cotunnite-type calcium hydride (Pnma, #62) by DFT-r2SCAN → volume 11.8 Å³ per atom; vs experiment: volume 12.25 Å³/atom (150 K, diffraction)
cubic MgLiSi (F4̄3m, #216) by DFT-PBEsol → volume 20.0 Å³ per atom